## AlAgSSe [R3m]
DFT (r2SCAN) results
V/N: 23.4 A^3/atom

## cubic perovskite CdCsF3
DFT-PBE results
V/N: 18.9 A^3/atom

## Sn2SSe2Te [P3m1]
PBE+D3(BJ) results
V/N: 25.8 A^3/atom

## ScIn2GaO6 [R-3], R-3 order with 0% unlike pairs
SevenNet-0+D3(BJ) (machine-learned potential) results
V/N: 11.9 A^3/atom

## Ti3P-type Ta3Si
DFT-PBEsol results
V/N: 16.5 A^3/atom

## B1 MgO, under biaxial strain of +2% in the (001) plane
DFT (r2SCAN) results
V/N: 9.5 A^3/atom
lab value: unstrained MgO (Fm-3m): volume 9.34 Å³/atom (296 K, diffraction)

## NbK2SbO6 [Fm-3m]
SevenNet-0 (machine-learned potential) results
V/N: 13.2 A^3/atom

## ordered AlP0.5As0.5 [R3m], under biaxial strain of +2% in the (0001) plane
DFT-PBEsol results
V/N: 22.3 A^3/atom